DFT results

With DFT-PBEsol, we obtain for PdPtSi2 (space group Pmn21) ((2+2) SL) a density of 10.08 g cm⁻³, a ⟨d_NN⟩ of 2.425 Å, a cell parameter a of 3.549 Å, a lattice parameter b of 11.13 Å, a lattice parameter c of 5.966 Å and an average distance d_avg from Pt to the 10 nearest atoms of 2.662 Å.
With DFT-PBEsol, we obtain for MnFeCo4Ni2 (space group P3m1) ((2+2) SL) a density of 9.266 g cm⁻³, a ⟨d_NN⟩ of 2.419 Å, a cell parameter a of 2.453 Å, a lattice parameter c of 31.90 Å, an average distance d_avg from Fe to the 12 nearest atoms of 2.473 Å and an average distance d_avg from Mn to the 12 nearest atoms of 2.431 Å.
When BiSb (R-3m) is measured, the density is 8.392 g/cm³ (284.15 K, specific gravity of Bi-Sb alloy). Calculations on bismuth antimonide (space group P2/m) ((3+3) SL) with DFT-PBE yield a density of 7.984 g cm⁻³, a ⟨d_NN⟩ of 2.996 Å, a cell parameter a of 7.782 Å, a lattice parameter b of 4.479 Å, a lattice parameter c of 11.84 Å and a ∠(a, c) of the conventional cell of 90.23 degrees.
With DFT-PBE, we obtain for MnFeCo2Pt2Ni2 (space group Pmmm) (1 + 1 superlattice) a density of 12.12 g cm⁻³, a ⟨d_NN⟩ of 2.584 Å, a cell parameter a of 3.672 Å, a lattice parameter b of 3.733 Å, a lattice parameter c of 7.357 Å and an average distance d_avg from Mn to the 12 nearest atoms of 2.629 Å.
Calculations on ZrTiCl2F2 (space group P-6m2) ((1+1) SL) with DFT (LDA) yield a density of 3.443 g cm⁻³, a ⟨d_NN⟩ of 2.124 Å, a cell parameter a of 4.149 Å, a lattice parameter c of 8.021 Å, an average distance d_avg from Ti to the 2 nearest atoms of 1.970 Å and an average distance d_avg from Zr to the 2 nearest atoms of 2.041 Å.
With DFT-PBEsol, we obtain for LiMg (space group P-6m2) ((3+3) SL) a density of 1.213 g cm⁻³, a cell parameter a of 3.134 Å, a lattice parameter c of 15.08 Å and an average distance d_avg from Mg to the 12 nearest atoms of 3.131 Å.
Experiment gives InBr (Cmcm) a density of 4.96 g/cm³ (orthorhombic, 298 K) and a = 4.46, b = 12.39, c = 4.73 Å (diffraction, on the paper's own axes). With DFT-PBEsol, we obtain for indium monobromide (space group Cmcm) a density of 5.342 g cm⁻³, a ⟨d_NN⟩ of 2.988 Å, a cell parameter a of 4.470 Å, a lattice parameter b of 12.03 Å, a lattice parameter c of 4.502 Å and an average distance d_avg from Br to the 5 nearest atoms of 3.172 Å.
With PBE+D3(BJ), we obtain for Hf2S2TeSe (space group P3m1) ((3+3) SL) a density of 7.257 g cm⁻³, a ⟨d_NN⟩ of 2.613 Å, a cell parameter a of 3.690 Å, a lattice parameter c of 36.55 Å, an average distance d_avg from Se to the 3 nearest atoms of 2.675 Å and an average distance d_avg from Te to the 3 nearest atoms of 2.876 Å.
With DFT-PBE, we obtain for HfZrTi2Ge4 (space group Pmm2) ((2+2) SL) a density of 7.668 g cm⁻³, a ⟨d_NN⟩ of 2.665 Å, a cell parameter a of 3.853 Å, a lattice parameter b of 7.543 Å, a lattice parameter c of 9.777 Å and an average distance d_avg from Hf to the 12 nearest atoms of 3.006 Å.
With DFT-PBEsol, we obtain for HfZrO4 (space group Pca21) (2 + 2 superlattice) a density of 8.349 g cm⁻³, a ⟨d_NN⟩ of 2.061 Å, a cell parameter a of 5.231 Å, a lattice parameter b of 10.05 Å, a lattice parameter c of 5.048 Å and an average distance d_avg from Hf to the 7 nearest atoms of 2.135 Å.
With DFT-PBEsol, we obtain for HfZrTi2Nb2N6 (space group P3m1) ((1+1) SL) a density of 8.405 g cm⁻³, a ⟨d_NN⟩ of 2.167 Å, a cell parameter a of 3.089 Å, a lattice parameter c of 15.19 Å, an average distance d_avg from Zr to the 6 nearest atoms of 2.244 Å and an average distance d_avg from Hf to the 6 nearest atoms of 2.205 Å.
Calculations on HfZrTi2Si4 (space group Pm) ((1+1) SL) with DFT-r2SCAN yield a density of 6.162 g cm⁻³, a ⟨d_NN⟩ of 2.532 Å, a cell parameter a of 5.144 Å, a lattice parameter b of 3.705 Å, a lattice parameter c of 6.757 Å and a ∠(a, c) of the conventional cell of 91.07 degrees.
With DFT-PBE, we obtain for TaNbPSbS2 (space group Pm) ((2+2) SL) a density of 6.958 g cm⁻³, a ⟨d_NN⟩ of 2.515 Å, a cell parameter a of 8.063 Å, a lattice parameter b of 3.316 Å, a lattice parameter c of 8.835 Å and a ∠(a, c) of the conventional cell of 97.41 degrees.
With DFT-PBEsol, we obtain for AgAu (space group P4/mmm) ((1+1) SL) a density of 15.10 g cm⁻³, a ⟨d_NN⟩ of 2.853 Å, a cell parameter a of 2.853 Å, a lattice parameter c of 4.119 Å, an average distance d_avg from Au to the 12 nearest atoms of 2.873 Å and an average distance d_avg from Ag to the 12 nearest atoms of 2.873 Å.
With DFT (LDA), we obtain for Li2SeO3 (space group Cc) a density of 3.617 g cm⁻³, a ⟨d_NN⟩ of 1.789 Å, a cell parameter a of 5.240 Å, a lattice parameter b of 8.942 Å, a lattice parameter c of 5.971 Å and a ∠(a, c) of the conventional cell of 112.4 degrees.
With DFT-PBE, we obtain for Na6ZnAlSn (space group Cm) ((1+1) SL) a density of 2.250 g cm⁻³, a ⟨d_NN⟩ of 2.970 Å, a cell parameter a of 9.486 Å, a lattice parameter b of 5.481 Å, a lattice parameter c of 10.41 Å and a ∠(a, c) of the conventional cell of 107.8 degrees.
With DFT-r2SCAN, we obtain for K4Ag2AsP (space group C2/m) ((2+2) SL) a density of 3.430 g cm⁻³, a ⟨d_NN⟩ of 2.926 Å, a cell parameter a of 7.815 Å, a lattice parameter b of 9.909 Å, a lattice parameter c of 11.95 Å and a ∠(a, c) of the conventional cell of 90.03 degrees.
Calculations on CuAu-I-type GaAs0.5Sb0.5 with DFT-PBE yield a density of 5.201 g cm⁻³, a ⟨d_NN⟩ of 2.565 Å, a cell parameter a of 4.235 Å, a lattice parameter c of 5.983 Å and an average distance d_avg from As to the 4 nearest atoms of 2.535 Å.
With DFT-PBEsol, we obtain for La2MnCoGe2 (space group P-4m2) (remark: doubtful) a density of 7.390 g cm⁻³, a ⟨d_NN⟩ of 2.633 Å, a cell parameter a of 4.134 Å, a lattice parameter c of 7.060 Å and an average distance d_avg from Ge to the 4 nearest atoms of 2.434 Å.
Calculations on Ba2SnGeO6 (space group P4/mmm) ((1+1) SL) with DFT-PBEsol yield a density of 7.101 g cm⁻³, a ⟨d_NN⟩ of 2.133 Å, a cell parameter a of 4.051 Å, a lattice parameter c of 8.010 Å, an average distance d_avg from Sn to the 6 nearest atoms of 2.059 Å and an average distance d_avg from Ge to the 6 nearest atoms of 1.976 Å.
Calculations on NbWRe2P4 (space group Pmm2) ((2+2) SL) with DFT-PBEsol yield a density of 11.20 g cm⁻³, a ⟨d_NN⟩ of 2.441 Å, a cell parameter a of 3.174 Å, a lattice parameter b of 12.92 Å, a lattice parameter c of 5.590 Å and an average distance d_avg from W to the 6 nearest atoms of 2.440 Å.
Calculations on In2B2N2SbAs (space group R3m) ((1+1) SL) with DFT-PBEsol yield a density of 6.206 g cm⁻³, a ⟨d_NN⟩ of 1.859 Å, a cell parameter a of 3.536 Å, a lattice parameter c of 35.28 Å, an average distance d_avg from Sb to the 3 nearest atoms of 2.255 Å and an average distance d_avg from As to the 3 nearest atoms of 2.175 Å.
With DFT-PBE, we obtain for CoNiCu2 (space group P2/m) ((1+1) SL) a density of 8.880 g cm⁻³, a ⟨d_NN⟩ of 2.463 Å, a cell parameter a of 4.391 Å, a lattice parameter b of 2.502 Å, a lattice parameter c of 8.333 Å and a ∠(a, c) of the conventional cell of 90.22 degrees.
When AlN (P63mc) is measured, the density is 3.25 g/cm³ (wurtzite, 300 K) and a = 3.11, c = 4.975 Å (hcp). With DFT-PBEsol, we obtain for w-aluminium nitride a density of 3.253 g cm⁻³, a ⟨d_NN⟩ of 1.891 Å, a cell parameter a of 3.114 Å, a lattice parameter c of 4.984 Å and an average distance d_avg from Al to the 4 nearest atoms of 1.894 Å.